DFT results

cubic MoCr4Al (F-43m) / PBEsol+DMFT / largest long-lived d-shell local moment in the paramagnetic state 0.139 μB / largest equal-time local magnetic moment of any d shell 1.936 μB / quasiparticle mass renormalisation 1.224
orthorhombic ordered Ta0.5Nb0.5W3S6Se2 (Imm2) / HISS / calculated band gap Eg 0.00 eV
tetragonal Ca3AsBrCl2 (P4/mmm), keeping the Ca3PBrCl2 lattice / BEEF-vdW / Hill shear modulus 26.11 GPa / Hill-averaged Young's modulus 64.51 GPa / C11 91.09 GPa / C12 12.73 GPa / C13 14.61 GPa
SbPOCl8 (Pnma), at 1.5 GPa / N12-SX / calculated band gap Eg 3.34 eV
trigonal TaVN2 (P-3m1) / GGA-PBEsol / formation energy -1.18 eV/atom
triclinic C8H12S4 (P-1) / HSE06+D3 / calculated lowest direct bandgap 2.806 eV
tetragonal ordered TaNi6Al0.5Ga0.5 (I4/mmm) / PET-OMat-S (machine-learned potential) (remark: without LO-TO splitting) / top zone-centre optical mode 328 cm^-1
AlN (Fm-3m), -1.5% uniaxial strain along [001] / HSE / average volume per atom 8.1 A^3/atom [experiment: unstrained AlN (P63mc): volume = 10.43 Å³/atom (diffraction)]
AgAu3Hg4S4 (P-1), -1.5% biaxial strain in the (100) plane / GGA-PBEsol / calculated band gap Eg 0.53 eV
Sn4Hg2S3Te3 (Pm) / GGA-PBEsol / calculated band gap Eg 0.32 eV
triclinic Sn4SbAs2 (P1) / GGA-PBEsol / average volume per atom 29.4 A^3/atom
monoclinic Cr2Pd3Pt5 (Pm), spin-restricted / r²SCAN / average volume per atom 14.4 A^3/atom
rhombohedral SnSeHBr (R3m) / r2SCAN+rVV10 / formation energy 0.00 eV/atom
monoclinic Gd2Mn2O7 (C2/m), uniaxial strain ε = -2.4% along [100] / GGA-PBEsol / net spin moment 1.82 μB/atom
cubic TaPd (Pm-3m) / vdW-DF3-opt1 / average volume per atom 16.4 A^3/atom
hexagonal TiCr2AlC2 (P6_3/mmc), +3.38% [11-20]/[0001] shear strain / AM05 / net spin moment 0.23 μB/atom
orthorhombic SnO (Pmn2_1), biaxially strained by -1% in the (100) plane / r2SCAN+D3(BJ) / a-axis length 3.312 Å / ρ 5.934 g/cm^3 / mean NN distance 2.120 Å / shortest bond length from O to its first coordination sphere 2.120 Å / longest O bond length in the first coordination shell 2.132 Å [experiment: unstrained SnO (tetragonal, P4/nmm): density = 6.45 g/cm³ (298 K)]
trigonal Hf4TaSe5Te5 (P3m1) / r2SCAN+rVV10 / average volume per atom 27.4 A^3/atom
CaMn2P2 (I4/mmm), spins alternating (110) planes / GGA-PBEsol / ρ 4.905 g/cm^3 / mean NN distance 2.376 Å
orthorhombic Ta5WSi8 (Amm2) / r²SCAN / formation energy -0.32 eV/atom
tetragonal KGaSiS4 (I-4), I-4 ordering, 33% unlike pairs / optB88-vdW (remark: doubtful: it includes the strain energy of another functional's geometry) / total energy with respect to the I-4 configuration with 100% unlike-atom pairs 64.17 meV atom⁻¹
hexagonal PtNi3Si2 (P-6m2) / MACE-MPA-0 (machine-learned potential) / average volume per atom 12.2 A^3/atom
ilmenite-type ZnSnO3 (R-3), +1% uniaxial strain along [0001] / r²SCAN / harmonic average of the effective mass of holes over crystal directions 2.541 m_0 / strain energy per atom 0.576 meV atom⁻¹ / uniaxial stress (+ tensile, − compressive) 1.770 GPa
In2Si2O7 (C2/m), +1.6% uniaxial strain along [001] / r²SCAN (remark: doubtful) / harmonic average of the effective mass of holes over crystal directions 2.320 m_0
tetragonal CuCd2ScTe4 (I-42m) / r²SCAN / calculated lowest direct bandgap 1.582 eV
rhombohedral Sc4RhAu2Ga (R-3m) / SG4 / average volume per atom 18.2 A^3/atom
monoclinic FePdSe4 (C2/m), parallel spin configuration / HSE / maximum local spin moment 2.723 μB
rhombohedral InYPo2 (R-3m) / LDA (VWN) / near-Fermi-level density of states (DOS, window half-width ≈ 0.2 eV) 0.129 states/eV per atom
monoclinic NaTiHfTe4 (Cm) / SevenNet-0 (machine-learned potential) (remark: without LO-TO splitting) / top zone-centre optical mode 182 cm^-1
SrAl2P2 (P63/mmc) / PBEsol+D3 (remark: without LO-TO splitting) / top zone-centre optical mode 442 cm^-1
Pd3TiTeSe7 (Cm) / HSE06+D3(BJ) (remark: doubtful: it includes the strain energy of another functional's geometry) / formation energy -0.50 eV/atom
orthorhombic Ti6Nb3FeCo2 (Cmmm) / GGA-PBEsol / average volume per atom 14.8 A^3/atom